formula, symmetry, measured, functional, remark, result
Ba2TiMoO6, "I4/mmm, tetragonal", -, r²SCAN+U, -, "maximum local magnetic moment 1.05 μB; magnetisation μ0M 0.00 T; lowest energy among non-FM spin configurations, referenced to FM -67.1 meV per magnetic atom"
LiNbO3-type nickel titanate, -, "NiTiO3 (R-3): ordered moment = 2.25 μB (powder, for Ni, neutron diffraction), saturation moment per atom = 0.446 μB (in a saturating field, 1.5 K, pulsed-field magnetisation)", r²SCAN+U, -, "maximum local magnetic moment 1.67 μB; magnetisation μ0M 0.00 T; lowest energy among non-FM spin configurations, referenced to FM -7 meV per magnetic atom"
MgFeInS4, "Imma, orthorhombic", -, DFT (r2SCAN), -, "maximum local magnetic moment 3.61 μB; magnetisation μ0M 0.00 T; lowest energy among non-FM spin configurations, referenced to FM -91 meV per magnetic atom"
Ca2FeCo2Ge5, "Ibam, orthorhombic", -, DFT (r2SCAN), -, "maximum local magnetic moment 2.63 μB; magnetisation μ0M 0.17 T; modulus of the electron spin polarization P(EF) 0.0 %; lowest energy among non-FM spin configurations, referenced to FM 19 meV per magnetic atom"
Cs3MnS4, C2/c, -, r²SCAN+rVV10, -, "maximum local magnetic moment 3.62 μB; magnetisation μ0M 0.00 T; modulus of the electron spin polarization P(EF) 0.0 %; lowest energy among non-FM spin configurations, referenced to FM -183.3 meV per magnetic atom"
Cs3Zr2Cl9, R-3, -, r²SCAN+rVV10, the magnetic order is undecided, maximum local magnetic moment 0.46 μB; magnetisation μ0M 0.03 T
Cd2MnBr6, "P-31m, trigonal", -, r²SCAN+rVV10, -, "maximum local magnetic moment 4.51 μB; magnetisation μ0M 0.00 T; lowest energy among non-FM spin configurations, referenced to FM -1 meV per magnetic atom"
LiMg2MnO4, "C2/c, monoclinic", -, r²SCAN+U, -, "maximum local magnetic moment 3.47 μB; magnetisation μ0M 0.64 T; modulus of the electron spin polarization P(EF) 100 %; lowest energy among non-FM spin configurations, referenced to FM 11.3 meV per magnetic atom"
FeAuSe2, "Pna2_1, orthorhombic", -, DFT (r2SCAN), -, "maximum local magnetic moment 3.44 μB; magnetisation μ0M 0.00 T; lowest energy among non-FM spin configurations, referenced to FM -463 meV per magnetic atom"
Ti3V3Si2B, P-62m, -, DFT (r2SCAN), -, "maximum local magnetic moment 0.76 μB; magnetisation μ0M 0.00 T; modulus of the electron spin polarization P(EF) 0.0 %; lowest energy among non-FM spin configurations, referenced to FM -0.7 meV per magnetic atom"
RbOsCl6, "C2/c, monoclinic", -, r²SCAN+rVV10, -, "maximum local magnetic moment 1.61 μB; magnetisation μ0M 0.00 T; lowest energy among non-FM spin configurations, referenced to FM -20 meV per magnetic atom"
ZrCrGe, "P4/nmm, tetragonal", -, DFT (r2SCAN), -, "maximum local magnetic moment 3.10 μB; magnetisation μ0M 0.00 T; modulus of the electron spin polarization P(EF) 0.0 %; lowest energy among non-FM spin configurations, referenced to FM -413 meV per magnetic atom"
GdMgAu2, "Fm-3m, cubic", -, DFT-PBE, -, "maximum local magnetic moment 6.97 μB; magnetisation μ0M 0.00 T; modulus of the electron spin polarization P(EF) 0.0 %; lowest energy among non-FM spin configurations, referenced to FM 0.0 meV per magnetic atom"
MnV2O5, "Cmcm, orthorhombic", -, DFT (r2SCAN), -, "maximum local magnetic moment 3.98 μB; magnetisation μ0M 0.00 T; lowest energy among non-FM spin configurations, referenced to FM -15 meV per magnetic atom"
Ni3Be, "P4/mmm, tetragonal", -, DFT (r2SCAN), the magnetic order is undecided, "maximum local magnetic moment 0.74 μB; magnetisation μ0M 0.00 T; modulus of the electron spin polarization P(EF) 0.0 %; lowest energy among non-FM spin configurations, referenced to FM -4 meV per magnetic atom"
RaMnAs2, Pmm2, -, DFT (r2SCAN), -, "maximum local magnetic moment 3.99 μB; magnetisation μ0M 0.00 T; modulus of the electron spin polarization P(EF) 0.0 %; lowest energy among non-FM spin configurations, referenced to FM -423 meV per magnetic atom"